DFT results

Compound & Symmetry & Theory & Remark & Result & experiment \\
\hline
KTl3Mo2O8 & P-3m1 & r²SCAN & - & ab-plane hole mass 1.4 mₑ; hole mass parallel to the c-axis 0.66 mₑ & - \\
La$_6$RuSe$_5$ & C2/m & r2SCAN+rVV10 & - & plasma energy 1.67 eV; RMS Fermi velocity 1.96 ×10⁵ m/s; ρ$_{0λ}$ product 37.0 ×10⁻¹⁶ Ω m²; ħω_p,min 1.50 eV; maximum plasma frequency 1.78 eV; product of resistivity and electron mean free path along the most favourable axis 33.2 ×10⁻¹⁶ Ω m² & - \\
EuSn$_2$I$_6$ & R$\bar{3}$m & r2SCAN+rVV10 & - & Eu 5d electron count per atom (filled states) 1.3; Eu 4f electron count per atom (filled states) 7.0; band center ε_4f − E$_{VBM}$ of occupied Eu states -0.14 eV; Sn 5s electron count per atom (filled states) 2.0; band center ε_5s − E$_{VBM}$ of occupied Sn states -7.07 eV; Sn 5p electron count per atom (filled states) 1.7 & - \\
MgAl7 & Fm-3m & r²SCAN & - & elastic constant C$_{11}$ 139 GPa; elastic constant C$_{12}$ 56.1 GPa; elastic constant C$_{44}$ 51.0 GPa & - \\
ScMgZrAg & P4mm & r²SCAN & metallic, and in good metals electrons carry most of the heat & Pugh ratio (K/G) 2.08; longitudinal sound velocity 4.68 km/s; v$_t$ 2.54 km/s; mean sound velocity v$_m$ 2.83 km/s; T$_D$ 305 K; theoretical minimum κ$_L$ 0.71 W/m·K & - \\
Mo$_2$Mn$_3$Si & R$\bar{3}$m & r²SCAN & - & d(log moment)/d(log volume) 2.13; bulk modulus under hydrostatic loading 170 GPa & - \\
IrAsBr$_2$ & P3m1 & r2SCAN+rVV10 & - & Bader partial charge averaged over Ir sites 0.05 e; Bader partial charge averaged over As sites 0.59 e; Bader partial charge averaged over Br sites -0.32 e & - \\
La$_2$NpO$_6$ & C2/m & r2SCAN+U & - & site-projected magnetic moment of Np 0.99 Bohr magnetons & - \\
AuPF$_6$ & Fm$\bar{3}$m & r²SCAN & - & distance to the convex hull 159 meV/atom; atomisation energy per atom 3.64 eV/atom; volumetric mass density 4.02 g/cm3; E$_{form}$ (SOC) -2.110 eV/atom & - \\
Fe$_2$HBr$_6$ & P$\bar{1}$ & HSE06 & - & size of the largest magnetic moment inside any iron atomic sphere 3.87 Bohr magnetons; size of the largest magnetic moment inside any bromine atomic sphere 0.20 Bohr magnetons & - \\
C12H5Cl2F4Hg2NO2 & P21 & r2SCAN+rVV10 & - & F 2p electron count per atom (filled states) 5.2; band center ε_2p − E$_{VBM}$ of occupied F states -5.85 eV & - \\
Ca2RuPtSn4 & Amm2 & r²SCAN & - & elastic constant C$_{44}$ 36.6 GPa; elastic constant C$_{55}$ 42.1 GPa; elastic constant C$_{66}$ 69.2 GPa & - \\
MnTeS & F$\bar{4}$3m & r²SCAN & - & calculated VBM–CBM gap 0.11 eV & - \\
Y$_3$RhAl$_3$Sn$_2$ & P$\bar{6}$2m & r²SCAN & - & average volume per atom 21.8 Å³/atom & - \\
La$_2$CuInS$_5$ & Pnma & r²SCAN & - & hole effective mass along [010] 0.95 mₑ; hole mass parallel to the c-axis 4.9 mₑ; hole effective mass along the a axis 10 mₑ & - \\
Na2MgPb & P63/mmc & r²SCAN & - & calculated VBM–CBM gap 0.00 eV & band gap 0 eV (metallic, no gap) \\
K$_3$Nd$_2$HoO$_6$ & C2/m & r²SCAN & - & average volume per atom 17.1 Å³/atom & - \\
NbMn2Pd9 & P4/mmm & r²SCAN & - & average volume per atom 15.0 Å³/atom & - \\
BrF$_3$ & Cmc2$_1$ & r2SCAN+rVV10 & - & average volume per atom 14.9 Å³/atom & volume 16.07 Å³/atom (diffraction) \\
CuZn$_2$ & C2/m & r²SCAN & - & Cu 3d electron count per atom (filled states) 9.8; E$_F$-referenced center of mass of the occupied Cu 3d partial DOS -3.38 eV; Zn 3d electron count per atom (filled states) 10; E$_F$-referenced center of mass of the occupied Zn 3d partial DOS -7.86 eV & - \\
La$_4$Co$_2$In$_5$ & P2/m & r²SCAN & - & average volume per atom 26.8 Å³/atom & - \\
BaCoOsO6 & P312 & HSE06 & - & calculated VBM–CBM gap 1.79 eV & - \\
CaPd$_2$Ga$_2$ & I4/mmm & r²SCAN & - & plasma energy 5.01 eV; RMS Fermi velocity 6.46 ×10⁵ m/s; ρ$_{0λ}$ product 13.8 ×10⁻¹⁶ Ω m²; ħω_p,min 4.84 eV; maximum plasma frequency 5.35 eV; product of resistivity and electron mean free path along the most favourable axis 13.4 ×10⁻¹⁶ Ω m² & - \\
MnZn$_2$ & I4/mmm & r²SCAN & - & enthalpy of formation -0.08 eV/atom & - \\
CaLaFeMoO$_6$ & Pc & r2SCAN+U & - & electron DOS effective mass 2.8 mₑ; effective DOS N$_c$ (T = 300 K) 1.2e+20 cm^-3; energy offset of the next same-spin conduction band 0.00 eV; energy separation to the opposite-spin conduction band minimum 1.27 eV; hole effective mass m$_h$* 3.8 mₑ; hole density-of-states effective mass 3.9 mₑ & - \\
NbMn$_4$Zn & F$\bar{4}$3m & r²SCAN & - & Weiss constant θ -1200 K & - \\
IrAlSi & Amm2 & r²SCAN & - & optical absorption per unit volume of a small spherical particle in water between 400 and 700 nm 13 μm²/μm³; optical absorption per unit volume of a small spherical particle in water between 700 and 1350 nm 7.6 μm²/μm³ & - \\
La$_2$NiZn$_7$ & P$\bar{4}$m2 & r²SCAN & - & shortest Ni–Zn bond length 2.47 Å; smallest zinc–zinc separation d$_{min}$ 2.47 Å; shortest La–Ni bond length 3.21 Å & - \\
Sr$_3$Cu$_3$(PO$_4$)$_4$ & C2/c & r²SCAN & - & net magnetization 0.00 μB per atom & - \\
Na3PrAc2Te6 & C2/m & r2SCAN+rVV10 shifted to the HSE06 gap & - & refractive index at 36° from [001] at a wavelength of 589 nm 2.71; refractive index n at 47° from [100] (λ = 589 nm) 2.88; RI at 589 nm (along b) 2.89 & - \\
Ti$_2$IrCu & P4/mmm & r²SCAN & - & ⟨ε$_2$^inter⟩ (800–2500 nm) 39 & - \\
LaSF & P6$_3$/mmc & HSE06 & - & calculated VBM–CBM gap 2.92 eV & LaSF (P4/nmm): band gap 2.71 eV (powder, diffuse reflectance) \\